crystal, space group, system, method, remark, result, experiment
Nb2Cu2O7, "C2/m, no. 12", -, r2SCAN, -, direction-averaged hole mass m_h (harmonic mean) 2.055 m₀; highest spin moment of any atom 0.682 Bohr magnetons, -
ScP, "P6_3/mmc, no. 194", started as wurtzite, HSE06, doubtful: it includes the strain energy of another functional's geometry, formation energy per atom -1.5 eV/atom, "ScP (Fm-3m): formation enthalpy -343 kJ/mol (298 K, Knudsen effusion at 1767-2209 K)"
AuPd4Mn, "P-1, no. 2", -, PBEsol, -, DOS within ~0.4 eV of E_F 0.882 states/eV per atom; highest spin moment of any atom 3.924 Bohr magnetons, -
PdYP, "P-6m2, no. 187", -, PET-OMat-S (machine-learned potential), -, formation energy per atom -1.3 eV/atom, -